r²SCAN+rVV10 run on Ir₂CoS₄ (space group Fd3̄m), (311) surface finished: VBM depth below vacuum = 5.4 eV
DFT-r2SCAN run on K₇Pd₆Se₁₂BF₄ (space group R3m) finished: V/N = 24 Å^3/atom
DFT-r2SCAN run on ScLu₂LaBa₃O₉ (space group R3) finished: formation energy = -3.5 eV/atom
DFT-r2SCAN run on Sc₆Si₁₀O₂₉ (space group P1̄) finished: static εr = 9
a learned potential, harmonic, on a structure that the potential relaxed and DFT didn't run on LuScSbAs (space group R3m) finished: frequency of the softest zone-centre optic mode with a machine-learning interatomic potential (negative when imaginary) = 117 cm^-1, ML-potential frequency of the top Gamma-point phonon excluding the LO shift = 248 cm^-1, lowest cell-doubling zone-boundary phonon frequency (MLIP, imaginary modes shown as negative) = 61 cm^-1, MLIP minimum phonon frequency ω_min (negative if imaginary, otherwise 0) = 0 cm^-1, maximum phonon frequency (machine-learning potential) = 259 cm^-1, ⟨ωph⟩ (ML potential) = 147 cm^-1
DFT-r2SCAN run on CaLiSb (space group Pnma) finished: V/N = 25 Å^3/atom
G0W0 from r²SCAN run on AlScCO (space group R3̄m), start: r²SCAN, carriers: electrons finished: G₀W₀ conduction-band effective mass in the light-mass direction = 0.28 mₑ, largest principal electron effective mass (G₀W₀) = 42.46 mₑ, assured G0W0 electron DOS effective mass = 2.40 mₑ, n-type Fermi surface complexity factor Nv*K* from G0W0 = 13.4, assured electron complexity factor (G0W0) = 13.4
phonons alone in r²SCAN, at 300 K run on Nb3Tc2Ru2Zn2 (space group I4/mmm), spin-orbit: if heavy finished: phonon-limited electrical resistivity at 300 K (r2SCAN, including any spin-orbit correction) = 19.38 μΩ-cm, electron MFP at 300 K (r²SCAN, incl. SOC correction if any) = 10.8 nm
DFT-r2SCAN run on ZrHfSi₂ (space group Amm2), (001) surface finished: surface energy = 1.8 J/m^2
DFT-r2SCAN run on CsB₂AsO₆ (space group Pna2₁) finished: formation energy = -2.1 eV/atom
DFT-HSE06 run on CuPb₄Se₄Br (space group P3m1), wavelength: 248 finished: real part of the complex refractive index at 248 nm from HSE06 bands = 1.48, optical birefringence at a wavelength of 248 nm based on the HSE06 electronic structure = 0.039
r²SCAN+rVV10 run on Ga₃CuBa₂ (space group P6̄m2) finished: V/N = 27 Å^3/atom
DFT-HSE06 run on WTiPbO₆ (space group P2₁/c) finished: theoretical Eg^dir = 3.56 eV
DFT-r2SCAN run on Pt₆Si₅ (space group P2₁/m), (201̄) surface finished: surface energy = 1.7 J/m^2
DFT-PBEsol run on InAu₃O₆ (space group C2/m), temperature: 300 finished: phonon thermal conductivity κph in the best heat-conducting direction at 300 K (Boltzmann transport, PBEsol functional) = 9.33 W/(m K), average lattice thermal conductivity of the isotopically pure crystal at 300 K (BTE, PBEsol) = 6.83 W/(m K), 4ph share of the total scattering rate of heat-carrying phonons in a PBEsol phonon BTE calculation at 300 K = 13.4 %, phonon mean free path at 50% cumulative lattice thermal conductivity at 300 K (BTE, PBEsol) = 35.1 nm, PBEsol lattice thermal conductivity κa at T = 300 K from the Peierls–Boltzmann equation = 6.90 W/(m K), b-axis lattice thermal conductivity κ_lat at 300 K (PBEsol, phonon BTE) = 9.28 W/(m K)
DFT-r2SCAN run on Cd₂Pb₃O₈ (space group P6₃mc) finished: bulk elastic modulus = 104 GPa
r²SCAN+rVV10 run on AlIn₇As₈ (space group F4̄3m) finished: bulk elastic modulus = 62 GPa
TASK run on InSiAsSe (space group R3m) finished: theoretical Eg,dir^TASK − Eg,fund^TASK = 0.38 eV
r²SCAN+U run on TaNi₂Gd₃O₉ (space group P2₁/c) (remark: the magnetic order is undecided) finished: maximum local magnetic moment = 6.85 μ_B, net magnetization = 0.00 T, energy advantage of parallel spin alignment over the best alternative arrangement = -22 meV per magnetic atom
HSE06 with spin-orbit coupling run on Hf₂Ca₂SrO₇ (space group Cmc2₁) finished: HSE06 band gap including spin-orbit coupling = 5.96 eV, HSE06 spin splitting at the valence band maximum = 13 meV, HSE06 spin splitting at the conduction band minimum = 62 meV, HSE06 conduction-band-edge Rashba constant = 0.43 eV Å, fraction of the CBM spin texture along a single axis (HSE06) = 100 %, overall weight of one spin axis in the CB-edge spin texture with the HSE06 hybrid functional = 100 %
revTPSS run on Na2AgPS4 (space group Pmn21) finished: formation energy = -0.6 eV/atom
DFT-r2SCAN run on Se₁₆S₂ (space group P1̄) finished: bulk elastic modulus = 9 GPa
r²SCAN with the coupling to phonons run on MoScC₂ (space group P6₃/mmc) finished: γ (r2SCAN) = 26.98 mJ/(mol K²)
HSE06+D3 run on BiCdO2Br (space group Pnma) finished: theoretical band gap = 3.5 eV [measured: BiCdO2Br (alloy, I4/mmm): band gap = 2.76 eV (nanostructure, diffuse reflectance)]